First-principles data

At the DFT (PBEsol) level, W7Co6 in R-3m shows a density of states within about 0.4 eV of the Fermi energy of 0.892 states/eV per atom.
According to DFT (r2SCAN), Fe2NbZr2 in Immm, orthorhombic (remark: without LO-TO splitting) has a highest phonon wavenumber at q = 0 (without LO–TO splitting) of 232 cm⁻¹.
According to DFT (PBEsol), scheelite-type CaMoO4 in I41/a (+1% biaxial strain in the (001) plane) has a strain-induced change in total energy of 1.081 meV/atom and an average in-plane stress (σxx + σyy)/2 (tensile > 0) of 1.605 GPa.
At the DFT (r2SCAN) level, Ag2ZrWO6 in R3 shows a mean atomic volume of 13.7 Å³ per atom.
According to DFT (r2SCAN), Al5Pt2Ta in I4/mmm, tetragonal (on the lattice of TaNi2Al5) has an average nearest-neighbor distance ⟨dNN⟩ of 2.564 Å and a ⟨dNN⟩ (Pt site, 12-fold coordination) of 2.649 Å.
At the HSE12 level, Ba2SrIn3Ge3H3 in R3 shows a theoretical minimum direct band gap of 1.186 eV and a median optical transition energy of 3.324 eV.
At the SCAN level, ZrGe2 in P6222 shows an E_f of -0.59 eV/atom.
At the hybrid DFT (HSE06) level, IrRuSc2 in Fm-3m, cubic shows a theoretical E_gap of 0.00 eV.
According to PET-OMat-S (machine-learned potential), TiSb in P2_13, cubic has a G_Hill of 53.75 GPa, an E_VRH of 138.2 GPa, a C11 of 197.3 GPa, a C12 of 62.36 GPa, a C44 of 46.15 GPa and a Poisson's ratio (Voigt–Reuss–Hill average) of 0.285.
According to DFT-LDA, ScTaS4 in P2/m has a density of states within about 0.2 eV of the Fermi energy of 0.120 states/eV per atom, a G_Hill of 37.22 GPa, an E_VRH of 89.56 GPa and a Poisson's ratio (Voigt–Reuss–Hill average) of 0.203.
According to SevenNet-l3i5 (machine-learned potential), CuSiF6 in P-1 has an incompressibility of 38 GPa.
According to DFT (PBEsol), Mn4N in Pm-3m (+1.5% biaxial strain in the (110) plane) (remark: doubtful) has a mean atomic volume of 10.3 Å³ per atom. Experimentally, unstrained Mn4N (Pm-3m) has a volume of 11.57 Å³/atom (diffraction).
At the BEEF-vdW level, PtPd6Ge4 in P3m1, trigonal shows a density of states within about 0.4 eV of the Fermi energy of 0.347 states/eV per atom.
At the DFT-LDA level, Mo2ZrSe2Te4 in P3m1, trigonal shows a theoretical E_gap of 0.00 eV.
At the DFT (PBEsol) level, Zn3Pb3SeTe5 in P3m1, trigonal shows a mean atomic volume of 33.7 Å³ per atom.
At the DFT (PBEsol) level, ZrHf4Co in P4/mmm (+2.4% uniaxial strain along [001]) shows a mean atomic volume of 19.5 Å³ per atom.
At the PET-MAD-S 1.6 (machine-learned potential) level, CuTePSe in R3m, rhombohedral (remark: without LO-TO splitting) shows a highest phonon wavenumber at q = 0 (without LO–TO splitting) of 314 cm⁻¹.
According to DFT-LDA, VMoS4 in R3m, rhombohedral (remark: doubtful: the smearing may have much effect on the result) has a net spin moment of 0.00 μ_B/atom.
According to hybrid DFT (HSE06), Zr3HfLi2N6 in Cm, monoclinic has a mean atomic volume of 11.7 Å³ per atom.
At the MACE-MPA-0 (machine-learned potential) level, Ta2ScLuO8 in P2, monoclinic shows an E_f of -3.42 eV/atom.
According to DFT (r2SCAN), Al3InNb12 in Pmmm, orthorhombic (+0.75% uniaxial strain along [010]) has a strain-induced change in total energy of 0.334 meV/atom and a uniaxial stress (tension positive) of 1.356 GPa.
According to DFT (PBEsol), GaPu3 in P4mm, tetragonal has a net spin moment of 0.00 μ_B/atom.
According to SevenNet-l3i5 (machine-learned potential), CoOsV6 in Pm-3, cubic has an E_f of -0.26 eV/atom.
According to r²SCAN+SOC, IrHfSb in P-42m, tetragonal has a density of states within about 0.4 eV of the Fermi energy of 0.241 states/eV per atom.